{"compound": "Ba2CuO3", "space_group": "No. 12", "method": "r2SCAN+U", "modulus of rigidity [GPa]": 35, "Young's modulus [GPa]": 91}
{"compound": "ZnGaGeN3", "space_group": "No. 4", "method": "r2SCAN", "modulus of rigidity [GPa]": 107, "Young's modulus [GPa]": 270}
{"compound": "Zr2TiGeO8", "space_group": "No. 82", "method": "r2SCAN+rVV10", "modulus of rigidity [GPa]": 52, "Young's modulus [GPa]": 145}
{"compound": "Li4YMgP3", "space_group": "No. 160", "method": "r2SCAN+rVV10", "modulus of rigidity [GPa]": 51, "Young's modulus [GPa]": 119}
{"compound": "Pd6HfO8", "space_group": "No. 225", "method": "r2SCAN", "modulus of rigidity [GPa]": 40, "Young's modulus [GPa]": 110}
{"compound": "PbTe2", "space_group": "No. 205", "method": "r2SCAN", "modulus of rigidity [GPa]": 7, "Young's modulus [GPa]": 21}
{"compound": "Ho3N2", "space_group": "No. 164", "method": "r2SCAN+D4", "modulus of rigidity [GPa]": 60, "Young's modulus [GPa]": 152}
{"compound": "MgSnSbAs", "space_group": "No. 24", "method": "r2SCAN", "modulus of rigidity [GPa]": 21, "Young's modulus [GPa]": 55}
{"compound": "Mg2InSbTe2", "space_group": "No. 31", "method": "r2SCAN+rVV10", "modulus of rigidity [GPa]": 15, "Young's modulus [GPa]": 41}
{"compound": "TlAgI2", "space_group": "No. 140", "method": "r2SCAN+rVV10", "modulus of rigidity [GPa]": 10, "Young's modulus [GPa]": 26}
{"compound": "WFeB", "space_group": "No. 62", "method": "r2SCAN", "modulus of rigidity [GPa]": 178, "Young's modulus [GPa]": 441}
{"compound": "W4Cu2Ga7Al2Ge", "space_group": "P-42m", "method": "r2SCAN", "modulus of rigidity [GPa]": 99, "Young's modulus [GPa]": 250}
{"compound": "Sc2Hf5N8", "space_group": "No. 139", "method": "r2SCAN", "modulus of rigidity [GPa]": 176, "Young's modulus [GPa]": 421}
{"compound": "Ba2LaPN4", "space_group": "No. 11", "method": "r2SCAN", "modulus of rigidity [GPa]": 30, "Young's modulus [GPa]": 77}
{"compound": "B2 NiAl", "method": "r2SCAN", "modulus of rigidity [GPa]": 84, "Young's modulus [GPa]": 218, "experimental value": "shear modulus = 76 GPa, Young's modulus = 206 GPa (B2)"}
{"compound": "LiAlSi3C4", "space_group": "Pmn21", "method": "r2SCAN", "modulus of rigidity [GPa]": 169, "Young's modulus [GPa]": 393}
{"compound": "RbCrTiV2O8", "space_group": "Cm", "method": "r2SCAN+U", "modulus of rigidity [GPa]": 64, "Young's modulus [GPa]": 169}
{"compound": "Zn6Mn5Ge3N14", "space_group": "P3", "method": "r2SCAN", "modulus of rigidity [GPa]": 59, "Young's modulus [GPa]": 158}
{"compound": "TiVTc4", "space_group": "P4/mmm", "method": "PBEsol", "modulus of rigidity [GPa]": 123, "Young's modulus [GPa]": 322}
{"compound": "Re2IrAl2", "space_group": "No. 139", "method": "PBEsol", "modulus of rigidity [GPa]": 144, "Young's modulus [GPa]": 367}
{"compound": "Lu2AgAsTe2", "space_group": "No. 166", "method": "r2SCAN+rVV10", "modulus of rigidity [GPa]": 32.9, "Young's modulus [GPa]": 84.7}
{"compound": "SrAl4O7", "space_group": "No. 15", "method": "r2SCAN", "modulus of rigidity [GPa]": 53, "Young's modulus [GPa]": 137}
{"compound": "CoNi2Ga2Ge", "space_group": "P212121", "method": "r2SCAN", "modulus of rigidity [GPa]": 79, "Young's modulus [GPa]": 206}
{"compound": "Tl2Zn3Se4", "space_group": "No. 13", "method": "r2SCAN", "modulus of rigidity [GPa]": 12, "Young's modulus [GPa]": 33}